C6H2N14O4 (P21/c): calculated and measured properties

Volume. Calculations give 11.17 Å³/atom with r2SCAN+rVV10. In the lab it is 11.48 Å³/atom (173 K, diffraction).